DFT results

## TiPtNi₂Si₄ (Pm), uniaxial strain ∥ [001]: +0.75%
PET-OMat-S (machine-learned potential) results
remark: doubtful: it relaxed to a cell whose proportions differ from the given one's by over 8%
volume: 13.9 Å³/atom

## ordered W₀.₂₅Mo₀.₇₅O₃ (Pm), (001) in-plane biaxial strain of -1%
rev-vdW-DF2 results
hole mass (harmonic mean over directions): 1.756 m_e
energy relative to the unstrained cell: 2.257 meV/atom
mean in-plane stress, positive in tension: -2.786 GPa

## LaH₂ (Fm3̄m), same cell size and shape as LuH₂
PBEsol+SOC results
density of states within about 0.2 eV of the Fermi level: 0.221 states/eV per atom
mean Fermi velocity: 7.200 10⁵ m/s

## CuPdNiZn (F4̄3m)
r²SCAN+rVV10 results
mean Fermi velocity: 7.572 10⁵ m/s

## Sn₄GeC₃ (P4̄3m)
PBE results
density: 6.269 g/cm³
mean distance to the nearest neighbour: 2.300 Å
lattice constant a: 5.367 Å
mean distance from the Sn site to its 4 nearest neighbours: 2.328 Å

## I (Fmmm), under 2 GPa
PBE+D3 results
theoretical band gap: 0.00 eV
measured: I (Cmce) at ambient pressure: band gap = 1.24 eV

## β-SnSe
PBE results
theoretical smallest direct gap: 0.282 eV
measured: SnSe (Pnma): smallest direct gap = 1.3 eV

## ordered Mg₀.₅Zn₀.₅O (Pmn2₁)
PBEsol results
longest distance from O to its first shell of neighbours: 2.028 Å

## HfPtS₂Se₂ (Pm), sheared by +4.5% between the [010] and [100] axes
PET-OMat-S+D3(BJ) (machine-learned potential) results
energy relative to the unstrained cell: 2.269 meV/atom
shear stress: 0.738 GPa

## Co₇Cu₃ (Amm2), uniaxial strain ∥ [010]: -2%
PBEsol results
volume: 10.6 Å³/atom

## ordered In₀.₇₅Ga₀.₂₅P₀.₅As₀.₅ (Pmm2)
PBEsol results
lowest optical phonon at the zone centre (negative if imaginary): 51.53 cm⁻¹

## CoNiO2 (P2/m), -3% biaxial strain in the (010) plane
PBEsol results
remark: doubtful: the run may have ended in a false, metastable or unconverged electronic or spin state
density of states within about 0.4 eV of the Fermi level: 1.044 states/eV per atom

## ordered YGa₁.₅Al₀.₅N₃ (Cm)
PBEsol results
mean electron mass: 0.29 m_e

## Nb₃B₄ (Immm), (001) in-plane biaxial strain of -3%
r2SCAN results
density of states within about 0.2 eV of the Fermi level: 0.272 states/eV per atom

## beta-Sn, (110) in-plane biaxial strain of +1%
PBEsol results
volume: 27.2 Å³/atom
measured: unstrained Sn (I41/amd): volume = 27.06 Å³/atom (298 K, diffraction)

## La₂YAlO₆ (C2/m)
PBEsol results
remark: doubtful: it includes the strain energy of another functional's geometry
energy of formation: -3.50 eV/atom

## IrPt₂Ni₅Si₈ (Pm)
PBEsol results
lattice constant a: 7.793 Å
lattice constant b: 3.410 Å
lattice constant c: 7.795 Å
density: 8.856 g/cm³
mean distance to the nearest neighbour: 2.301 Å
β of the conventional cell: 95.03 °

## ordered Sn₀.₅Si₀.₅O₂ (P2), uniaxial strain ∥ [010]: -1%
PBEsol results
remark: doubtful
hole mass (harmonic mean over directions): 5.682 m_e

## SnCdO₂ (P4mm), same cell size and shape as SnZnO₂
vdW-DF-C09 results
theoretical smallest direct gap: 0.927 eV

## SrMnCO2 (Pmmm)
r2SCAN results
density of states within about 0.4 eV of the Fermi level: 0.152 states/eV per atom
largest spin moment on one atom: 2.593 μB

## GaAlNSb (Pmm2)
PBE results
volume: 18.9 Å³/atom

## ZrTiS4 (P-4m2), at 2 GPa
RPBE results
volume: 19.7 Å³/atom

## ordered CrSe₀.₅Te₀.₅ (Pmn2₁), uniaxial strain ∥ [100]: +2.4%
MACE-MPA-0 (machine-learned potential) results
remark: doubtful
energy relative to the unstrained cell: 2.124 meV/atom
uniaxial stress, positive in tension: 1.344 GPa

## ordered Sc₀.₅Ga₀.₅N (P4/mmm)
SevenNet-l3i5 (machine-learned potential) results
bulk modulus: 208 GPa